Formula	Space group	System	Method	Remark	Result	experiment
F6GeKNa	F-43m	-	DFT-PBE	-	formation energy -2.7 eV/atom	-
Co2Fe3V3	P-4m2	+1% (001) biaxial strain	DFT-PBEsol	-	strain normal to the (001) plane -1.002 %	-
cubic Laves phase Al2Lu	-	-	DFT-PBEsol	without LO-TO splitting	highest zone-center phonon 431 cm-1	-
Ga3Al3NAs5	Pm	+2.4% uniaxial strain along [001]	PET-MAD-S 1.6 (machine-learned potential)	-	volume 21 Å³/atom	-
MoTe2 (molybdenum(IV) telluride)	-	2D sheet, in-plane εxx = εyy = +0.5%	DFT-PBE	-	electron effective mass 0.54 m_e	-
O2SnZn	P4mm	-	optB88-vdW	-	electron effective mass 0.54 m_e	-
K3GaF6	Fm-3m	-	AM05	-	computed smallest direct gap 6.047 eV	-
O9Pb3Ti2Zr	Pm	+2.25% (001) biaxial strain	DFT-PBEsol	doubtful	longest distance from Pb to its first shell of neighbours 2.910 Å	-
Hf3W3Ga2	R32	+1.5% biaxial strain in the (0001) plane	PET-OMat-S (machine-learned potential)	-	energy relative to the unstrained cell 3.540 meV/atom; mean in-plane stress, positive in tension 2.310 GPa	-
GeIn2O7Sn	Cm	-	MACE-MPA-0 (machine-learned potential)	-	volume 14 Å³/atom	-
SnGeSi2O8	C2/m	-	DFT-PBEsol	-	electron effective mass 0.30 m_e	-
ordered RbCl0.5Br0.5	P4/mmm	+1.5% (001) biaxial strain	DFT-PBE	-	static dielectric constant 11	-
CoRu5	P-6m2	constrained to the Ru5Ir lattice	DFT-PBEsol	doubtful	magnetic moment 0.2 μB/atom	-
AsBa3O8P	R3m	-	DFT-r2SCAN	-	hole mass (harmonic mean over directions) 2.718 m_e	-
MgIn	P4/mmm	-	AM05	-	density of states within about 0.2 eV of the Fermi level 0.391 states/eV per atom; mean Fermi velocity 13.15 10⁵ m/s	-
CuAu-type BiNa	-	-	revPBE	-	computed band gap 0.0 eV	band gap 0 eV (a metal, no gap)